RbBr (rubidium bromide) [#123], neutral Rb self-interstitial, under +1% of biaxial strain in the (001) plane, 32-atom cell / PBE / calculated largest eigenvalue gap in the neighborhood of the Fermi level: 4.287 eV / calculated ε(lowest unoccupied) − ε(highest occupied): 0.000 eV [measured: undoped RbBr (rocksalt, Fm-3m): band gap = 7.4 eV]
CoCu$_4$(100) surface [#12], 3.7 Å film / PBEsol / average nearest-neighbor distance ⟨d$_{NN}$⟩: 2.445 Å / film thickness t from the outermost nuclear positions: 2.612 Å / shortest interatomic contact: 2.439 Å
PaC$_2$ (protactinium dicarbide), (001)-cut slab, about 9 Å thick / LDA / electron work function: 4.71 eV
orthorhombic NiGe [Pnma], (010) surface, 3.5 Å film / r2SCAN / electronic DOS in a window of about ±0.4 eV centered on the Fermi energy: 0.633 states/eV per atom
Pt$_3$NiSi$_4$(010) surface [#11], 8.8 Å film / LDA / electronic DOS in a window of about ±0.2 eV centered on the Fermi energy: 0.368 states/eV per atom
14H-cadmium iodide / PBE+D3(BJ) / lattice parameter a: 4.245 Å / lattice parameter c: 47.66 Å / volumetric mass density: 5.724 g/cm³ / average nearest-neighbor distance ⟨d$_{NN}$⟩: 3.001 Å / average interlayer distance d: 6.808 Å [measured: a = 4.24, c = 47.845 Å (diffraction); CdI2 (α (C6), P-3m1): density = 5.67 g/cm³]
ordered In$_{0.5}$Ga$_{0.5}$AlO$_3$ [#146] / PBE+D3 (remark: doubtful) / hole effective mass (harmonic mean over directions): 2.023 m_e
ordered PbZr$_{0.5}$Ti$_{0.5}$O$_3$ [#38], N dopant on an O site (next to 2 Zr), 8.33% N / PBEsol / lattice parameter a: 7.965 Å / b-axis length: 5.786 Å / lattice parameter c: 5.912 Å / mean distance between the dopant and its 2 nearest neighbours: 2.146 Å / relative change in volume per atom: 0.249 %